Calculations on C2H5O3Re (P21/c, #14) (P = 4.5 GPa) with r2SCAN+D3(BJ) yield a mean electron mass of 2.84 electron masses.
With WC, we obtain for NaCrS2 (sodium thiochromite) (P-3m1, #164) a net moment of 0.75 μB per atom.
Calculations on WTeO6 (P6/mmm) with DFT (r2SCAN) yield a mean electron mass of 0.26 electron masses.
With DFT (r2SCAN), we obtain for Pb3CdSe2Te2 (R-3m) a mean electron mass of 0.17 electron masses.
With DFT (LDA), we obtain for Mn2CoGe (F-43m) (at 4 GPa) a net moment of 0.75 μB per atom. In the lab, Mn2CoGe (F-43m) at ambient pressure shows a saturation moment per atom of 0.7475 μB (polycrystal, 5 K, SQUID).
Calculations on C10H4Br2N4S4 (P21/c) with DFT (LDA) yield a theoretical smallest direct gap of 1.252 eV.
With EV93, we obtain for Cd2Hg3ZnS6 (Cm, #8) a mean electron mass of 0.12 electron masses.
Calculations on VPt3Se6Te2 (P3m1, #156) (uniaxial strain ε = -2% along [11-20]) with HSE06+D3(BJ) yield a theoretical band gap of 0.00 eV.
With DFT (r2SCAN), we obtain for Sr3Ir7Cu2 (R-3m, #166) (P = 2.5 GPa) a volume of 17.6 Å³ per atom.
Calculations on RhCo4NiGa2 (R-3m, #166) with DFT (r2SCAN) yield a net moment of 0.95 μB per atom.
With hybrid DFT (HSE06), we obtain for Ag8SbP2 (C2/m, #12) a density of states within about 0.4 eV of the Fermi level of 0.176 states/eV per atom.
Calculations on SiGe4C3 (I-42m, #121) ((100) in-plane biaxial strain of +4.5%, no out-of-plane cell relaxation) with DFT-PBEsol yield an energy relative to the unstrained cell of 53.16 meV/atom and a mean in-plane stress, positive in tension of 12.37 GPa.
Calculations on LiO3 (lithium ozonide) (Imm2, #44) with vdW-DF-cx yield a density of states within about 0.2 eV of the Fermi level of 0.199 states/eV per atom and a mean Fermi velocity of 3.377 10⁵ m/s.
With HSE06+D3, we obtain for C10H16N2Se2 (P-1, #2) (P = 1 GPa) a theoretical band gap of 3.47 eV.
Calculations on CdSnSTe (P4/mmm, #123) with DFT-PBEsol yield a density of states within about 0.2 eV of the Fermi level of 0.181 states/eV per atom and a mean Fermi velocity of 7.310 10⁵ m/s.
Calculations on Y5NiSe4 (I4/m, #87) (+0.8% isotropic strain within the (001) plane) with DFT (r2SCAN) yield a density of states within about 0.2 eV of the Fermi level of 0.690 states/eV per atom, an energy relative to the unstrained cell of 1.608 meV/atom and a mean in-plane stress, positive in tension of 1.265 GPa.